Q: What does HSE06+D3 give for sodium bromate (NaBrO3) [P2_13, #198]?
A: The incompressibility is 34 GPa.
Experimentally, it has a bulk modulus of 29.96 GPa (cubic, single crystal, 298 K, Hill average of single-crystal constants, adiabatic, ultrasonic pulse).

Q: What does PBEsol give for monazite cerium(III) phosphate?
A: The incompressibility is 115 GPa.
In experiments on CePO4 (P21/c), the bulk modulus is 121 GPa (polycrystal).

Task: estimate the r²SCAN result for Br1 Cu1 Se3 [Pmna, #53].
Answer: incompressibility 21 GPa

Task: estimate the PBEsol, Reuss's bound at 300 K, on the crystal relaxed again in that result for bcc iron [Im-3m, #229].
Answer: incompressibility 216 GPa
Measurements on it find a bulk modulus of 168 GPa (bcc).